With r²SCAN, we obtain for SnPbBe₂₂Cu₂₀Ni₄ (Amm2, no. 38) a formation enthalpy of -0.1 eV atom⁻¹.

With r²SCAN, we obtain for the (10-14) facet of AlRe₂Ti₃B₄ (P6₃/mmc, no. 194) a workfunction of 4.2 eV.

With r²SCAN, we obtain for BeSnAs2 (Pna21) a ρ of 5.18 g/cm³, an energy above the lowest-energy combination of other phases of 9 meV per atom and an E_coh per atom of 3.43 eV atom⁻¹.

With r²SCAN+rVV10, we obtain for Ca₂LiICl₄ (P-1, no. 2) a calculated minimum vertical gap between the valence and conduction bands of 5.47 eV.

With the study of a defect (r²SCAN, against HSE06's band edges), we obtain for a Ca-for-Dy substitution (Ca_Dy) in Dy₉Pr₆H₄O₁₅F₁₁ (Cm, no. 8) a formation energy of the dopant with the Fermi level at midgap of 1.00 eV.

With r²SCAN, we obtain for Al₂In₃Be₂Si₂N₉ (Pna2₁, no. 33) a ρ of 5.12 g/cm³, an energy above the lowest-energy combination of other phases of 44 meV per atom and an E_coh per atom of 5.10 eV atom⁻¹.

With r²SCAN+U+rVV10, we obtain for MoLi₂O₄ (Fd-3m, no. 227) a calculated minimum vertical gap between the valence and conduction bands of 4.42 eV.

With r²SCAN, we obtain for AlW₃ (P4/mmm, no. 123) a G of 103 GPa and a modulus of elasticity of 274 GPa.

With G0W0 with the Bethe-Salpeter equation (from r²SCAN), we obtain for LiN₃O₄·2H₂O (C2/c, no. 15) a calculated optical band gap (G0W0-BSE) of 3.40 eV, a lowest direct exciton energy (G0W0+BSE) of 3.46 eV and a calculated exciton binding energy Eb accounted for in the optical band gap of 3.25 eV.

With r²SCAN (on a learned potential's structures, which DFT didn't relax again where its forces were small, with any size correction from that potential's own relaxations), we obtain for langasite-type HfGa₅La₃O₁₄ a migration energy Em of H_i along the easiest route of 0.55 eV.

Calculations on YSbCl₃ (P-3, no. 147) with r²SCAN yield a high-frequency dielectric constant ε∞ (r2SCAN) of 4.48.

Calculations on Zn₅Pd₂ (Ibam, no. 72) with r²SCAN yield a formation enthalpy of -0.3 eV atom⁻¹.

Calculations on Nb₂CuO₆ (P2₁/c, no. 14) with HSE06 yield a mean atomic volume of 12 Å3/atom. In the lab, Nb2CuO6 (Pbcn) shows a volume of 11.26 Å³/atom (diffraction).

Calculations on the (10-10) facet of GaTi₂N (P6₃/mmc, no. 194) with r²SCAN yield a workfunction of 3.9 eV.

With HSE06, as a correction to r²SCAN, we obtain for the (112) surface of LaSc(BO3)2 (P-1) (against: SiC) (remark: about 1.1 eV more on a face of like energy) an IP (HSE06) of 7.77 eV and an E_vac − EC (HSE06) of 1.03 eV.

With r²SCAN, we obtain for Al₆Cd₅O₁₄ (Cmc2₁, no. 36) a calculated bandgap energy of 2.5 eV.

With r²SCAN, we obtain for the (401) facet of CuSrLi (C2/m, no. 12) a surface formation energy of 0.4 J m-2.

With r²SCAN, we obtain for TaSi₂ (Fddd, no. 70) a mean atomic volume of 15 Å3/atom. Measurements on TaSi2 (P6422) find a volume of 14.47 Å³/atom (diffraction).

Calculations on Mo2PtN (P63/mmc) with r²SCAN yield a bulk modulus of 306 GPa.

With HSE06, as a correction to r²SCAN, we obtain for the (0001) surface of PbHfO3 (R-3) a HSE06 E_vac − E_VBM at the most stable surface of 5.62 eV and an E_vac − EC (HSE06) of 1.53 eV.

Calculations on Mn₃B₄ (Immm, no. 71) with r²SCAN yield a G of 183 GPa and a modulus of elasticity of 439 GPa.

With HSE06, we obtain for orthorhombic perovskite MnCaO₃ a calculated minimum vertical gap between the valence and conduction bands of 2.64 eV, a ρ of 4.67 g/cm³ and an energy above the lowest-energy combination of other phases of 30 meV per atom. When it is measured, the optical gap is 1.55 eV (at room temperature, from the onset of optical conductivity).

With r²SCAN+rVV10, we obtain for the (001) facet of GaIn₂CsSb₂Te₂ (I-4m2, no. 119) a VBM depth below vacuum of 2.0 eV.

With band alignment in G0W0 (on r²SCAN's bands), we obtain for the (100) facet of ScBiBa₂O₆ (Fm-3m, no. 225) (against: water) (remark: from the mean of two faces 1.6 eV apart; about 1.2 eV less on a face of like energy) a G0W0 driving force for photocatalytic hydrogen evolution at pH 7 of 1.82 eV.